- Sc4Pd2AgIn in R-3m, No. 166, neutral Sc vacancy (V_Sc) (8-fold site), 32-atom cell, μ_i = μ_i(pure element): PET-OMat-S (machine-learned potential) E_f 1.7 eV
- LiAgPbMnCl6 in R3: r2SCAN polycrystalline longitudinal sound velocity 3.313 km/s, transverse acoustic velocity v_T in polycrystalline form 1.641 km/s, θ_D from the mean sound velocity 187.4 K
- Co4PdAl5 in P4/mmm, (101) surface, 11.0 Å film: PBEsol density of states within about 0.2 eV of the Fermi energy 0.615 states/eV per atom, spin polarization around the Fermi energy -15.06 %, maximum local spin moment 1.323 Bohr magnetons
- PtAgCu3 in I4mm, No. 107, neutral Cu vacancy (V_Cu) (next to 9 Cu and 4 Pt), simulation box of 45 atoms: PBEsol density of states within about 0.4 eV of the Fermi energy 0.394 states/eV per atom
- Ga3AlP2Sb2 in Cmm2, neutral Ga vacancy (site 1 of 2), 32-atom cell, from the pure elements: LAK (remark: doubtful: it includes the strain energy of another functional's geometry) E_f 2.5 eV
- NbCr2 in I41/amd: PET-OMat-S (machine-learned potential) mean atomic volume 14 A^3/atom; vs measured: NbCr2 (Fd-3m): volume = 14.13 Å³/atom (diffraction)
- ZrNbSb in I4/mmm: PET-OMAD-S (machine-learned potential) elastic constant C44 36.48 GPa, ν_H 0.380
- Sr2Pd2Zn3 in C2/m, No. 12, (010) facet, film thickness 10.3 Å: HSE06 (remark: doubtful: it includes the strain energy of another functional's geometry) E_surf 0.8 J/m²
- Sr3MnN3 in P63/m, No. 176, (0001) facet, film thickness 13.0 Å: PBEsol ⟨d_NN⟩ 2.091 angstrom, z_max − z_min of the slab's atomic positions 10.35 angstrom, shortest interatomic distance 1.679 angstrom
- Cr3Al4 in I4/mmm: AM05 (remark: doubtful: it includes the strain energy of another functional's geometry) formation enthalpy -0.1 eV per atom
- LaThPt4Si4 in C2/m, No. 12, neutral Pt-on-Si antisite (Pt_Si) (site 2 of 2), simulation box of 30 atoms: HSE06 density of states within about 0.4 eV of the Fermi energy 0.399 states/eV per atom
- Sr2CaPt7Al2 in C2/m, Zn substituting for Al, 1 in 6: MACE-MPA-0 (machine-learned potential) ΔE_sub 1.1 eV
- La3CSb in P63/mmc: r2SCAN mean atomic volume 27 A^3/atom
- Cd3Zn4O7 in Cm, No. 8, Al-for-Zn substitution (Al_Zn) (site 3 of 4), site fraction 1/12: HSE06 calculated max. energy gap near E_F 0.561 eV, calculated occupied-unoccupied gap 0.000 eV
- Ti2W3C2N3 in P3m1, No. 156: BLYP (remark: doubtful) maximum local spin moment 0.003 Bohr magnetons
- In4Ga3P7 in R3m, No. 160, As-for-P substitution (As_P) (site 7 of 7), site fraction 1/21: r²SCAN+rVV10 ΔE_sub 0.1 eV